Calculated properties

Zr2Ir3PtSi4 (space group C222), Ti substituting for Zr, 1 in 6 by HSE06 hybrid DFT → substitution energy 1.35 eV
HfTiGe₄ (hafnium titanium germanide) (space group Amm2), (010) surface plane, 5.6 Å film by vdW-DF2 (remark: doubtful: it includes the strain energy of another functional's geometry) → surface energy 1.09 J/m2
zircon-type CrYO₄, (110) surface plane, 5.0 Å film by HSE06 hybrid DFT (remark: doubtful: this k-mesh is coarse for a metal) → ionization potential 7.06 eV
Lu₂PbCl₂ (lutetium lead chloride) (space group R3̄m), ultrathin sheet, 2 layers by HSE03 (remark: doubtful: the gap is so narrow that the bands may be crossed or inverted) → theoretical band gap 0.08 eV
Al₃ErB₄O₁₂ (space group R32), neutral V_B defect (site 1 of 2), 40-atom cell by GGA-PBEsol → net spin moment of the cell 9 μB, largest spin moment on one atom 2.880 μB
VN (vanadium nitride) (space group I4₁md) by GGA-PBEsol → formation energy -1.35 eV/atom [expt.: VN (Fm-3m): formation enthalpy = -52 kcal/mol (298 K)]
Sr3SSe2 (space group P-3m1) by HISS → theoretical band gap 3.52 eV
Ga₃Al₄As₇ (gallium aluminum arsenide) (space group R3) by r2SCAN meta-GGA → lattice constant a 10.61 Å, lattice constant c 9.826 Å
Ba-Ag-In compound BaAg₃In, thin (100)-oriented layer, about 8 Å thick by HSE06 hybrid DFT → work function 3.49 eV
Cu₂ZnTiS₄ (copper zinc titanium sulfide) (space group Pmn2₁) by rVV10 (remark: doubtful: it includes the strain energy of another functional's geometry) → formation energy -0.86 eV/atom
FeB (space group Cmcm) by MS-B86bl → density of states within about 0.2 eV of the Fermi level 0.630 states/eV per atom, mean Fermi velocity 3.174 10⁵ m/s, spin polarisation near the Fermi level -37.97 %, largest spin moment on one atom 1.446 μB [expt.: FeB (Pnma): ordered moment = 1.1 μB (for Fe, 4 K, magnetisation)]
Hf-Nb-Mo compound HfNb₂Mo₈ (space group C2/m), Pb_Nb defect, 25% Pb by r2SCAN meta-GGA → density of states within about 0.4 eV of the Fermi level 0.622 states/eV per atom
β-HgS (space group F4̄3m), Mn_Hg defect, 1 in 16 by r2SCAN meta-GGA → substitution energy -1.77 eV
scheelite-type WBaO₄ (space group I4₁/a), (001) surface plane, 6.3 Å film by MACE-MPA-0 (machine-learned potential) → surface energy 0.39 J/m2
Pt-Ni-Co compound Pt₄NiCo₅ (space group Cmmm) by r2SCAN meta-GGA → density 14.65 g/cm³, mean distance to the nearest neighbour 2.582 Å, lattice constant a 3.712 Å, lattice constant b 18.54 Å, lattice constant c 3.733 Å, mean distance from Co to its 14 nearest neighbours 2.776 Å
SrMgRh4 (space group F-43m), neutral O interstitial, 24-atom cell by r2SCAN meta-GGA → density of states within about 0.4 eV of the Fermi level 0.939 states/eV per atom
YZrN₂ (yttrium zirconium nitride) (space group R3̄m), (112̄0) surface plane, 13.2 Å film by WC → density of states within about 0.2 eV of the Fermi level 0.318 states/eV per atom
TiNb₃S₆ (titanium niobium sulfide) (space group P6₃22), substitutional vanadium on the titanium site, 1 in 4 by GGA-PBEsol → lattice constant a 5.716 Å, lattice constant c 12.25 Å, mean distance from the doped site to its 6 nearest neighbours 2.380 Å, change in volume per atom -0.603 %
Nb4W3C3N4 (space group P3m1) by r2SCAN meta-GGA → formation energy -0.73 eV/atom
Y3Cu2Ag (space group P4/mmm) by r2SCAN meta-GGA → density of states within about 0.4 eV of the Fermi level 0.638 states/eV per atom, shear modulus (Hill average) 32.34 GPa, Young's modulus (Hill average) 84.63 GPa, elastic constant C11 112.2 GPa, elastic constant C12 52.21 GPa, elastic constant C13 55.05 GPa
SrMnNiAs₂ (strontium manganese nickel arsenide) (space group I4̄m2) by GGA-PBEsol → formation energy -0.63 eV/atom
CrSb₃S₈ (space group R3̄m), neutral Fᵢ defect, 24-atom cell, from the pure elements by r²SCAN+rVV10 (remark: doubtful: it includes the strain energy of another functional's geometry) → formation energy -0.97 eV
KGdPdO3 (space group C2/m), neutral O vacancy (next to 1 Pd), 36-atom cell, from the pure elements by SevenNet-0 (machine-learned potential) → formation energy 2.65 eV
Fe8Al2Si (space group C2/m), (001) surface, 15.8 Å film by N12 → density of states within about 0.2 eV of the Fermi level 1.088 states/eV per atom, spin polarisation near the Fermi level 10.32 %, largest spin moment on one atom 2.337 μB